Computed values

r2SCAN meta-GGA predicts that a sheet of MoSSe (P3̄m1, No. 164) (3L) (remark: doubtful) has an electron affinity χ of 4.62 eV.
DFT (PBEsol) predicts that a (11-20) film of Ga₂NAs (~7 Å thick, indexed on the ordered crystal's axes) has an electron affinity χ of 4.37 eV.
HSE06@PBE gives a sheet of BAs (P-6m2) (2 layers) an electron affinity χ of 4.08 eV.
DFT (PBEsol) gives the (11-20) surface of InGaAlAs3 (P3m1) (4.1 Å film) an electron affinity χ of 3.71 eV.
PBE+D3 predicts that the MgTe(110) surface (F4̄3m, No. 216) (16.1 Å slab) has an electron affinity χ of 2.91 eV.
r2SCAN meta-GGA gives the Mg₆SiGe₂(001) surface (Immm, No. 71) (13.5 Å slab) an electron affinity χ of 3.41 eV.
DFT-LDA gives a sheet of HfPt₃S₃Se₅ (Pm, No. 6) (1-layer) (remark: doubtful) an electron affinity χ of 4.96 eV.
DFT (PBEsol) predicts that the TiGeO₄(010) surface (Cmmm, No. 65) (6.4 Å slab) has an electron affinity χ of 6.06 eV.
WC predicts that the CsTlClI(110) surface (P4mm, No. 99) (6.8 Å slab) has an electron affinity χ of 1.59 eV.
PBE0@PBE gives a sheet of alpha-GeSe (Pnma) (4 layers) an electron affinity χ of 3.21 eV. When GeSe (Pnma) is measured, the electron affinity is 4.27 eV (ionisation energy less the band gap).
DFT (PBEsol) gives the (11-20) surface of Ge3SSeTe (P3m1) (9.9 Å film) an electron affinity χ of 4.20 eV.
PBE0@PBE predicts that the GaAlPSb(112̄0) surface (R3m, No. 160) (4.1 Å slab) has an electron affinity χ of 3.07 eV.
revPBE+D3 predicts that the NaAuSe(112̄0) surface (P6₃/mmc, No. 194) (6.6 Å slab) has an electron affinity χ of 3.31 eV.
DFT (PBE) predicts that the (11-20) surface of MgSiN2 (R-3m) (4.2 Å film) has an electron affinity χ of 3.63 eV.
revPBE predicts that the MgZnO₂(112̄0) surface (P3m1, No. 156) (4.9 Å slab) has an electron affinity χ of 3.25 eV.
DFT-LDA gives a sheet of WTe₂ an electron affinity χ of 3.76 eV.